First-principles data

| crystal | symmetry | system | theory | volume [Å³ per atom] | observed |
|---|---|---|---|---|---|
| Pb5Fe2O7Cl2 | I4/mmm | - | r²SCAN+U+rVV10 | 16.9 | - |
| RbN3 | R-3m | - | DFT (r2SCAN) | 23.6 | - |
| Na4LiF5 | C2/m | - | DFT-PBE | 12.1 | - |
| titanium chromium boride (TiCrB8) | Pmmm | - | DFT (r2SCAN) | 8.0 | - |
| tantalum niobium oxide (Ta2NbO6) | Immm | - | r²SCAN+D4 | 13.2 | - |
| iron osmium chloride (FeOsCl8) | C2/c | - | DFT (r2SCAN) | 25.5 | - |
| V2RhIr intermetallic | Pmmm | - | DFT (r2SCAN) | 13.5 | - |
| CsMn4AsS3 | I4mm | - | DFT (r2SCAN) | 23.0 | - |
| hafnium iridium germanide (Hf2IrGe) | Amm2 | - | DFT-PBE | 18.7 | - |
| lithium nickel fluoride (Li3Ni2F9) | P1 | - | r²SCAN+U | 9.8 | - |
| Nowotny–Juza lithium zinc arsenide | - | - | DFT-PBE | 17.7 | - |
| rubidium silver mercury telluride (RbAgHgTe2) | Cccm | - | HSEsol | 31.9 | - |
| barium hafnium sulfide (Ba6Hf5S16) | I4/mmm | - | r²SCAN+rVV10 | 25.3 | - |
| Cs3Au(N3)2 | P4/nbm | - | r²SCAN+rVV10 | 24.3 | - |
| Cu2ZnSiSe4 | Pmn21 | - | DFT (r2SCAN) | 21.1 | - |
| Tl2PtAs2S6 | P-3 | - | rev-vdW-DF2 | 23.9 | - |
| Rb2Ti3F14 | P-6 | - | r²SCAN+U | 17.4 | - |
| RbInH2 | Cmcm | - | DFT (r2SCAN) | 23.8 | - |
| scandium ruthenium silicide (Sc3Ru2Si3) | Cmcm | - | DFT-PBE | 17.0 | - |
| rubidium lutetium chloride (RbLu2Cl6) | Fm-3m | - | DFT (r2SCAN) | 30.8 | - |
| Mg3Au intermetallic | Pm-3m | - | DFT (r2SCAN) | 19.5 | Mg3Au (P-3c1): volume 19.73 Å³/atom (diffraction) |
| Mn2Se2S | C2/m | - | DFT (r2SCAN) | 20.3 | - |
| Cs2Tl5SbF10 | P1 | - | r²SCAN+rVV10 | 21.8 | - |
| Cu2Ni(CN)3 | Cmc21 | - | DFT (r2SCAN) | 11.6 | - |
| ordered Sr1.5Ca0.5MgAs2 | Cm | - | r²SCAN+rVV10 | 27.5 | - |
| t-barium tetrafluorostannate | - | - | r²SCAN+rVV10 | 16.7 | - |
| Ba2SrAu intermetallic | P63/mmc | - | DFT (r2SCAN) | 52.6 | - |
| MoB2O6 | Pmn21 | - | DFT (r2SCAN) | 12.0 | - |
| Ni3Cu intermetallic | I4/mmm | - | DFT-PBE | 11.1 | - |
| rubidium zinc arsenide (RbZn4As3) | P4/mmm | - | DFT-PBE | 23.3 | volume 22.52 Å³/atom (200 K, diffraction) |
| ThAgIn intermetallic | P63mc | - | DFT-PBE | 26.9 | - |
| barium vanadium antimonide (BaV2Sb2) | I4/mmm | spin-restricted | r²SCAN+rVV10 | 24.7 | - |